Simulation summary

[optPBE-vdW] C2N2Te [Cmce]: photon energy at which the absorption coefficient reaches 10 μm⁻¹ = 3.955 eV, power reflection coefficient at 589 nm = 11.18 %, index of refraction n for 589 nm light = 2.005, extinction coefficient k at 589 nm = 0.000, index of refraction n for 193 nm light = 1.917, extinction coefficient k at 193 nm = 1.046
[GGA-PBEsol] Cu3NiCo4 [R-3m], +1% biaxial strain in the (10-10) plane, other dimensions held (remark: doubtful): elastic strain energy = 2.892 meV/atom
[HSE12] Pd5VAs [P4/mmm] (remark: doubtful: the cell isn't fully relaxed): calculated band gap = 0.00 eV
[GGA-PBEsol] In6P2AsSb3 [P3m1]: VRH shear modulus G = 23.43 GPa, Young's modulus (Voigt–Reuss–Hill average) = 60.85 GPa, C11 = 83.74 GPa, C12 = 36.59 GPa, C13 = 28.07 GPa, C33 = 100.3 GPa
[HSE] Ag3RhLa4 [Pmm2]: calculated band gap = 0.00 eV
[PET-MAD-S 1.6 (machine-learned potential)] Al4Ga2InN7 [R3m]: lowest optical-branch frequency at the BZ center (negative for an imaginary mode) = 64.07 1/cm
[SCAN] Co3RuNb2 [R-3m]: DOS within ~0.2 eV of EF = 1.416 states/eV per atom
[HSE] Ba3GeAlSn2 [Imm2]: atomic volume = 35.0 A^3/atom
[mTASK] SiGe [P63mc]: calculated band gap = 1.37 eV; vs lab value: Si0.5Ge0.5 (alloy, amorphous): optical gap 1.43 eV (film, hydrogenated a-Si,Ge:H, about 50 at.% Ge, magnetron sputtered, Tauc plot)
[r²SCAN] Au8In3Sn [R3m]: formation enthalpy = -0.03 eV/atom
[AM05] LaZn2 [Imma]: atomic volume = 21.2 A^3/atom; vs lab value: volume 23.00 Å³/atom (diffraction)
[AM05] CaNiF5 [Immm] (remark: doubtful: it includes the strain energy of another functional's geometry): formation enthalpy = -2.59 eV/atom
[HSE] Ag2Mn2AsS6 [C2/c]: DOS within ~0.4 eV of EF = 0.212 states/eV per atom, spin polarisation of the electronic states near the Fermi level = 96.43 %
[r²SCAN] ordered Hf1.5Zr0.5InC [P3m1]: DOS within ~0.4 eV of EF = 0.274 states/eV per atom
[MACE-MPA-0+D3(BJ) (machine-learned potential)] Pb2Zn2GeO8 [C2/m]: atomic volume = 13.4 A^3/atom
[PET-OMat-S (machine-learned potential)] ordered Co2VSi1.5Ge0.5 [Amm2]: formation enthalpy = -0.26 eV/atom
[HSE06+D3] C14H18Ag2Cl4N2 [C2/m], +1.5% biaxial strain in the (001) plane: calculated minimum direct band gap = 1.754 eV, elastic strain energy = 0.165 meV/atom, average in-plane stress (tensile positive) = 0.336 GPa
[v2-sregTM] L21 SnPd2Mn: net magnetization = 1.04 Bohr magnetons per atom; vs lab value: saturation moment per atom 1.05 μB (ground state)
[GGA-PBEsol] CoRh2Ta [Ama2], on the lattice of WRh2Co: DOS within ~0.2 eV of EF = 0.739 states/eV per atom
[optB88-vdW] Ni2Se [Cmcm], +1% uniaxial strain along [001]: DOS within ~0.2 eV of EF = 1.115 states/eV per atom
[r²SCAN] MgSiO3 [P2_1/c], +2% biaxial strain in the (100) plane: atomic volume = 10.8 A^3/atom; vs lab value: unstrained MgSiO3 (Pbca): volume 10.39 Å³/atom (diffraction)
[r²SCAN] In2AlSbAs2 [P-3m1]: calculated band gap = 0.00 eV
[PET-OMAD-S (machine-learned potential)] ZrGaZn2 [I4/mmm]: VRH shear modulus G = 25.85 GPa, Young's modulus (Voigt–Reuss–Hill average) = 71.00 GPa, C11 = 140.8 GPa, C12 = 88.35 GPa, C13 = 79.88 GPa, C33 = 93.49 GPa
[PET-OMat-S (machine-learned potential)] Fe4CoGa5 [P4/mmm]: formation enthalpy = -0.09 eV/atom